Simulation summary

Hf2Ta3C5 [No. 12], neutral Hf vacancy, periodic cell with 30 atoms by r²SCAN => electronic density of states near the Fermi level (within about 0.4 eV) 0.253 states/eV per atom
monoclinic indium monoselenide [No. 12], 2D form, 2L by HSE06@PBE => ionisation energy 5.83 eV
InAl5As6 [No. 164], P dopant on an As site (site 2 of 3), site fraction 1/18 by r²SCAN+D3(BJ) => electronic density of states near the Fermi level (within about 0.4 eV) 0.192 states/eV per atom
In2VPO8 [Amm2] by CHGNet 0.3.0 (machine-learned potential) => volume 13.4 Å3/atom
GeC [Cm], Sb substituting for Ge (site 5 of 5), 1 in 15 by HSE06 => calculated maximum bandgap in the neighbourhood of the Fermi energy 2.682 eV, calculated occupied-unoccupied gap 0.000 eV
Sb, (0001) film, about 11 Å thick, with Sn for the outermost Sb by HSE06 => calculated bandgap energy 0.00 eV
ZrTiGe2Si2 [No. 5] by PET-MAD-S 1.6 (machine-learned potential) => polycrystalline shear modulus in the Voigt-Reuss-Hill approximation 76.60 GPa, Hill Young's modulus E_H 186.4 GPa, Hill-averaged Poisson ratio 0.216, longitudinal wave velocity of the polycrystalline aggregate 6.043 km/s, transverse sound velocity v_t of the polycrystalline aggregate 3.635 km/s, θ_D^el 472.5 K
AuCuSn2 [Pnnm], (001) surface, 4.4 Å film by GGA-PBE => surface energy per unit area 0.65 J/m2
pyrite copper disulfide(001) surface, 5.8 Å slab by SevenNet-l3i5 (machine-learned potential) => surface energy per unit area 0.12 J/m2
Au3CuIn2 [P4mm] by GGA-PBEsol => calculated bandgap energy 0.00 eV
Cu3In2AlO6 [C2/m] by GGA-PBE => bulk modulus B 137 GPa
C3Si [No. 115], neutral C-on-Si antisite defect, (001)-oriented, in-plane biaxial strain of +1%, supercell size 32 atoms by WC => calculated maximum bandgap in the neighbourhood of the Fermi energy 1.492 eV, calculated occupied-unoccupied gap 1.492 eV
delta-WN [P-6m2], (11-20) surface, 5.7 Å film by r²SCAN => surface energy per unit area 1.81 J/m2
In2Ga4AsSb5 [Pm] by PW91 (remark: doubtful: it includes the strain energy of another functional's geometry) => formation energy from the elements -0.14 eV/atom
HZO (HfZrO4) [No. 7], (010) surface plane, 15.7 Å slab by GGA-PBE => electron affinity 3.48 eV
SnSi3Ge3C [Cm] by GFN1-xTB (tight binding) => volume 20.4 Å3/atom
Ge5Si2C5 [Pm] by PBE+D3(BJ) => volume 13.3 Å3/atom
YSc2InN4(100) surface [No. 119], 6.9 Å slab by GGA-PBE => calculated bandgap energy 0.90 eV
tellurium dioxide (TeO2) [No. 96], neutral O vacancy, supercell of 24 atoms, under tellurium-rich conditions by WC (remark: doubtful: it includes the strain energy of another functional's geometry) => formation energy 1.05 eV
Cu2InGaO4 [C2/m], neutral Ga vacancy, 32-atom cell by GGA-PBEsol => total magnetic moment per cell 3 μB, max. atomic spin moment m_s 0.243 μB
ZrTiSi4 [No. 22] by RPBE => electronic density of states near the Fermi level (within about 0.4 eV) 0.361 states/eV per atom
MoWS4 [C2/m], sheet, 3 layers by LDA => electron affinity 4.49 eV
Rb2SnO2 [No. 19], neutral O vacancy (4-fold site), periodic cell with 40 atoms by GGA-PBE => calculated maximum bandgap in the neighbourhood of the Fermi energy 1.163 eV, calculated occupied-unoccupied gap 1.163 eV
GaAlO3 [No. 155], F dopant on an O site (site 1 of 2), with 16.7% fluorine by WC => calculated maximum bandgap in the neighbourhood of the Fermi energy 2.071 eV, calculated occupied-unoccupied gap 0.000 eV; vs experiment: GaAlO3 (alloy, R-3c): band gap 6.45 eV (film, XPS energy-loss onset)
rocksalt lanthanum monoselenide(001) surface [No. 225], 12.2 Å slab by PBE+D4 => E_vac − E_F 2.52 eV
Ga3AsSb2 [No. 156], +3% biaxial epitaxial strain on (0001), i.e. {111} referred to the cubic parent cell by GGA-PBE (remark: doubtful) => electronic density of states near the Fermi level (within about 0.4 eV) 0.045 states/eV per atom
IrWO5 [No. 38] by GGA-PBE => electronic density of states near the Fermi level (within about 0.4 eV) 0.288 states/eV per atom
gallium antimonide (GaSb), Sn dopant on a Ga site, site fraction 1/16 by GGA-PBE (remark: doubtful) => energy of substitution 0.50 eV
MgAg3 [No. 139], Cd dopant on a Mg site, site fraction 1/8 by GGA-PBEsol => energy of substitution 0.49 eV
RuCoSi2(100) surface [No. 4], 13.8 Å slab by SevenNet-0 (machine-learned potential) => surface energy per unit area 1.86 J/m2
MgIr2Si [No. 225] by optB88-vdW (remark: doubtful: it includes the strain energy of another functional's geometry) => formation energy from the elements -0.35 eV/atom
Hf5C2N3 [No. 12], B dopant on a C site, site fraction 1/6 by SevenNet-l3i5 (machine-learned potential) => energy of substitution 0.98 eV